Computed values

trigonal GeSc$_{4}$Se$_{7}$ in P-3m1, trigonal, ε_[11-20] = +2.25%, uniaxial by r2SCAN+rVV10 → unit cell dimension a 3.888 Å, c-axis lattice parameter 21.93 Å, mass per unit volume 4.597 g/cm^3, average distance from each atom to its closest neighbor 2.669 Å, distance from selenium to the closest atom in its first coordination shell 2.603 Å, longest Se–neighbour distance in the first coordination sphere 2.891 Å
orthorhombic ordered In$_{0.5}$Al$_{0.5}$P$_{0.5}$As$_{0.5}$ in Pmm2, orthorhombic, pressurized to 6 GPa by PBEsol → unit cell dimension a 3.973 Å, b 4.001 Å, c-axis lattice parameter 5.618 Å, mass per unit volume 4.605 g/cm^3, average distance from each atom to its closest neighbor 2.391 Å, distance from phosphorus to the closest atom in its first coordination shell 2.340 Å
orthorhombic RuCuAl in Imma, orthorhombic, ε_[001] = +0.5%, uniaxial by r2SCAN → unit cell dimension a 4.637 Å, b 5.011 Å, c-axis lattice parameter 6.681 Å, mass per unit volume 8.197 g/cm^3, average distance from each atom to its closest neighbor 2.485 Å, distance from ruthenium to the closest atom in its first coordination shell 2.748 Å
hexagonal GdNi$_{5}$ in P6/mmm, hexagonal by PBEsol → unit cell dimension a 4.825 Å, c-axis lattice parameter 3.901 Å, mass per unit volume 9.518 g/cm^3, average distance from each atom to its closest neighbor 2.461 Å [experiment: a = 4.906, c = 3.968 Å (CaCu5 type), density 9.07 g/cm³ (CaCu5 type, X-ray density from lattice constants)]
trigonal PdNi$_{2}$InSb in P3m1, trigonal by r2SCAN → unit cell dimension a 4.200 Å, c-axis lattice parameter 5.351 Å, mass per unit volume 9.350 g/cm^3, average distance from each atom to its closest neighbor 2.559 Å, distance from indium to the closest atom in its first coordination shell 2.644 Å, longest In–neighbour distance in the first coordination sphere 2.796 Å
monoclinic SnS in P2$_{1}$/m, monoclinic, (010) biaxial strain, ε = +3% by HSE06 → unit cell dimension a 4.468 Å, b 3.960 Å, c-axis lattice parameter 6.178 Å, mass per unit volume 4.811 g/cm^3, average distance from each atom to its closest neighbor 2.632 Å, distance from sulfur to the closest atom in its first coordination shell 2.632 Å [experiment: unstrained SnS (orthorhombic, Pnma): density 5.08 g/cm³]
orthorhombic YBO$_{2}$Se in Cmc2$_{1}$, orthorhombic, ε_[010] = +1.2%, uniaxial by HSE06 → unit cell dimension a 5.611 Å, b 16.77 Å, c-axis lattice parameter 4.164 Å, mass per unit volume 3.573 g/cm^3, average distance from each atom to its closest neighbor 1.825 Å, distance from oxygen to the closest atom in its first coordination shell 1.322 Å [experiment: YBO2Se (Cmc21): a = 5.662, b = 16.586 Å (on the paper's own axes)]
trigonal Hf$_{2}$Sn$_{3}$S$_{2}$Se$_{8}$ in P3m1, trigonal, (0001) biaxial strain, ε = +4.5% by HSE06+D3 → unit cell dimension a 3.923 Å, c-axis lattice parameter 30.55 Å, mass per unit volume 5.748 g/cm^3, average distance from each atom to its closest neighbor 2.692 Å, distance from tin to the closest atom in its first coordination shell 2.641 Å, longest Sn–neighbour distance in the first coordination sphere 2.730 Å
ScCr2AlO6 in R3, +1.6% uniaxial strain along [0001] by PBEsol → unit cell dimension a 4.978 Å, c-axis lattice parameter 13.76 Å, mass per unit volume 4.587 g/cm^3, average distance from each atom to its closest neighbor 1.938 Å, distance from scandium to the closest atom in its first coordination shell 2.028 Å, longest Sc–neighbour distance in the first coordination sphere 2.192 Å
α-PbO2 in Pbcn, -0.8% uniaxial strain along [100] by r2SCAN → unit cell dimension a 5.017 Å, b 5.981 Å, c-axis lattice parameter 5.507 Å, mass per unit volume 9.615 g/cm^3, average distance from each atom to its closest neighbor 2.140 Å, distance from lead to the closest atom in its first coordination shell 2.140 Å [experiment: PbO2 (Pbcn): a = 4.948, b = 5.951, c = 5.497 Å (diffraction, on the paper's own axes); unstrained PbO2 (α, columbite, Pbcn): density 9.8 g/cm³ (X-ray density)]
trigonal Ni$_{2}$Cu$_{7}$Sn$_{3}$ in P3m1, trigonal by PBEsol → unit cell dimension a 4.230 Å, c-axis lattice parameter 10.44 Å, mass per unit volume 9.429 g/cm^3, average distance from each atom to its closest neighbor 2.564 Å
monoclinic Ir$_{8}$Ni$_{3}$ in C2/m, monoclinic, pressurized to 2.5 GPa by r2SCAN → unit cell dimension a 8.428 Å, b 3.729 Å, c-axis lattice parameter 9.599 Å, mass per unit volume 19.50 g/cm^3, average distance from each atom to its closest neighbor 2.634 Å, distance from iridium to the closest atom in its first coordination shell 2.625 Å